First-principles data

NaTlAs₂O₆ (C2/c, #15) was studied in r2SCAN, where its arsenic 4p occupation number per atom equals 1.3, its mean energy of the filled arsenic 4p states measured from the valence band edge equals -5.47 eV, its oxygen 2p occupation number per atom equals 4.9 and its mean energy of the filled oxygen 2p states measured from the valence band edge equals -3.20 eV.
Ti6VIr5 (Cmmm) was studied in r2SCAN, where its rigidity modulus equals 87.7 GPa, its modulus of elasticity equals 233 GPa, its Poisson's ratio (μ) equals 0.33, its mass density equals 12.2 g cm⁻³, its bulk modulus B equals 229 GPa and its Ranganathan–Ostoja-Starzewski anisotropy index equals 0.20.
Sr₃Cu₂Zn₉ (Immm, #71) was studied in r2SCAN, where its ΔH_f equals -0.19 eV per atom.
Within r2SCAN, BaRh6SiSb3 (P-6m2) is found to have an antimony electric field gradient (EFG) asymmetry parameter of 0.47, a Sb quadrupolar coupling constant C_Q (absolute value) of 156 MHz and a maximum antimony nuclear quadrupole resonance (NQR) frequency of 45.0 MHz.
Within r2SCAN, Y₄GeS₃ (R3̄m, #166) is found to have an interband part of Im ε(ω) at a photon energy of 3 eV of 5.2 and an interband part of Im ε(ω) at a photon energy of 5 eV of 4.9.
Hf3ZrSb2P2 (P3m1) was studied in r2SCAN, where its antimony 5p occupation number per atom equals 3.6, its centroid of the occupied Sb 5p PDOS (E_F = 0) equals -3.10 eV, its phosphorus 3p occupation number per atom equals 3.7 and its centroid of the occupied P 3p PDOS (E_F = 0) equals -4.41 eV.
Within r2SCAN, BaFeRuAs2 (I-4m2) is found to have a logarithmic volume derivative of the magnetic moment of 0.60 and a bulk modulus B of 74.6 GPa.
Sc₃PTe₂ (C2/m, #12) was studied in r2SCAN, where its density of states at the Fermi level with spin-orbit coupling equals 0.58 per eV per atom.
Sr15Ca (P4/mmm) was studied in r2SCAN, where its average Bader volume of Sr equals 54.7 Å^3 and its average Bader volume of Ca equals 79.2 Å^3.
C₁₅H₈ClN₂O₃Re (C2/m, #12) was studied in r²SCAN+rVV10, where its carbon 2p occupation number per atom equals 2.6, its mean energy of the filled carbon 2p states measured from the valence band edge equals -5.30 eV, its oxygen 2p occupation number per atom equals 4.5, its mean energy of the filled oxygen 2p states measured from the valence band edge equals -5.77 eV, its chlorine 3p occupation number per atom equals 5.6 and its mean energy of the filled chlorine 3p states measured from the valence band edge equals -1.53 eV.
Within r2SCAN, MgZr (Pmmn, #59) is found to have a magnetization M of 0.00 μ_B/atom.
Sr2CaZn3 (P4/mmm) was studied in r2SCAN, where its real part ε_1 of the complex permittivity for 633 nm light equals -6.5 and its optical dielectric constant (imaginary part, 633 nm) equals 11.
Sr₄PtZn₃ (Pmm2, #25) was studied in r2SCAN, where its single-crystal elastic constant C44 equals 17.8 GPa, its single-crystal elastic constant C55 equals 18.3 GPa and its single-crystal elastic constant C66 equals 16.6 GPa.
Within r²SCAN+rVV10, Nb₄P₂S₂₁ (C2, #5) is found to have an effective hole mass along the crystallographic c axis of 3.2 m0 and an effective mass of holes in the b direction of 7.8 m0.
La4RhGe (C2/c) was studied in r2SCAN, where its interband part of Im ε(ω) at a photon energy of 3 eV equals 13 and its interband part of Im ε(ω) at a photon energy of 5 eV equals 7.2.
K2PbAs2O7 (R32) was studied in r2SCAN, where its NN As–O separation equals 1.67 Å, its NN Pb–O separation equals 2.54 Å and its NN K–O separation equals 2.70 Å.
Within r²SCAN+rVV10, KNaAuBi (P2₁/m, #11) is found to have a CBM effective mass of 0.28 m0.
ScCo3B2 (P6/mmm) was studied in r2SCAN, where its mean atomic volume equals 10.1 Å³/atom. In experiments on it, the volume is 10.27 Å³/atom (diffraction).
Sr2CaGa2 (R-3m) was studied in r2SCAN, where its K_0 equals 29 GPa.
FeSe₂ (Cmce, #64) was studied in r²SCAN+rVV10, where its magnetization M equals 0.00 μ_B/atom.
C₁₁H₁₇Br₂N₃Zn (P1̄, #2) was studied in r²SCAN+rVV10, where its nitrogen 2p occupation number per atom equals 3.5, its mean energy of the filled nitrogen 2p states measured from the valence band edge equals -4.39 eV, its hydrogen 1s occupation number per atom equals 0.7, its mean energy of the filled hydrogen 1s states measured from the valence band edge equals -5.29 eV, its zinc 3d occupation number per atom equals 10 and its mean energy of the filled zinc 3d states measured from the valence band edge equals -4.89 eV.
Within HSE06, C₈H₁₆N₂O₆ (P2₁/c, #14) is found to have a calculated band gap of 4.57 eV.
Ag7Zn (Fm-3m) was studied in r2SCAN, where its real part ε_1 of the complex permittivity for 633 nm light equals -18 and its optical dielectric constant (imaginary part, 633 nm) equals 2.9.
Within r²SCAN+rVV10, RbAg₂PSe₂S₂ (C2, #5) is found to have a b-axis electron effective mass of 0.22 m0, a conduction-band effective mass at 14° from the c axis of 0.26 m0 and an effective mass of conduction electrons along a direction inclined 14° to the reciprocal lattice vector a* of 0.37 m0.